Within HSE06+D3(BJ), C6H12AgN2O8 (P-1) (at 8 GPa) is found to have a cell volume per atom of 7 Å³/atom. Experiment gives unstrained LuTaO4 (P2/c) a volume of 11.92 Å³/atom (diffraction). M'-type LuTaO4 (under biaxial strain of -1.5% in the (010) plane) was studied in r²SCAN, where its cell volume per atom equals 12 Å³/atom. Experiment gives unstrained PbO2 (Pbcn) a volume of 13.49 Å³/atom (diffraction). scrutinyite (PbO2) (uniaxial strain ε = -1.6% along [001]) was studied in PET-OMAD-S (machine-learned potential), where its cell volume per atom equals 14 Å³/atom. Within r²SCAN, Mo3GaC2 (P63/mmc) is found to have a cell volume per atom of 12 Å³/atom. Within GGA-PBEsol, In2GaBP4 (Aem2) is found to have a cell volume per atom of 20 Å³/atom. Within HSE, LuBiO4 (lutetium bismuth oxide) (I4_1/amd) is found to have a cell volume per atom of 15 Å³/atom. Within SevenNet-l3i5 (machine-learned potential), Sc3Ni2Si4 (scandium nickel silicide) (C2/m) is found to have a cell volume per atom of 16 Å³/atom. Sr2SnO4 (strontium tin oxide) (P2_1/c) was studied in r²SCAN, where its cell volume per atom equals 17 Å³/atom. ZrAuSn intermetallic (P6_3mc) was studied in PET-OMAD-S (machine-learned potential), where its cell volume per atom equals 20 Å³/atom. Within HSE, Ba2CdSeO6 (Fm-3m) is found to have a cell volume per atom of 14 Å³/atom. Sr2MgO2I2 (C2/m) (under biaxial strain of -1% in the (001) plane) was studied in HSE, where its cell volume per atom equals 25 Å³/atom. RhLi7 (Fm-3m) was studied in MACE-MPA-0 (machine-learned potential), where its cell volume per atom equals 16 Å³/atom. Within optB88-vdW, TiVGe2Si2 (F222) is found to have a cell volume per atom of 15 Å³/atom. Within PET-OMat-S (machine-learned potential), RhPdNi2Ga2 (P4mm) is found to have a cell volume per atom of 14 Å³/atom. Mo6W5Ru (Immm) was studied in r²SCAN, where its cell volume per atom equals 16 Å³/atom. Within HSE03, AlYAg2 (Fm-3m) is found to have a cell volume per atom of 20 Å³/atom. Ga2AlN3 (gallium aluminum nitride) (Cm) (Cm-type order, 39% pairs of dissimilar atoms) was studied in r²SCAN, where its cell volume per atom equals 11 Å³/atom. K2PdBr6 (R-3) was studied in PET-OMat-S+D3(BJ) (machine-learned potential), where its cell volume per atom equals 29 Å³/atom. Measurements on unstrained RhAs (Pnma) find a volume of 15.09 Å³/atom (diffraction). Within r²SCAN, cherepanovite (RhAs) (uniaxial strain ε = +1.6% along [001]) is found to have a cell volume per atom of 16 Å³/atom. Within OFR2, ordered In0.375Ga0.5Al0.125As (Pm) (under biaxial strain of +1% in the (010) plane) is found to have a cell volume per atom of 25 Å³/atom. Experiment gives BaSi2 (P-3m1) a volume of 25.20 Å³/atom (diffraction). Within WC, cubic BaSi2 is found to have a cell volume per atom of 25 Å³/atom. ordered Mo0.5W0.5Ru3Ge4 (R3) was studied in r²SCAN, where its cell volume per atom equals 15 Å³/atom. In3NiAl3Ge2 (P-62m) was studied in HSE, where its cell volume per atom equals 19 Å³/atom. HgAlSbSe (R3m) was studied in PET-OMat-S (machine-learned potential), where its cell volume per atom equals 30 Å³/atom.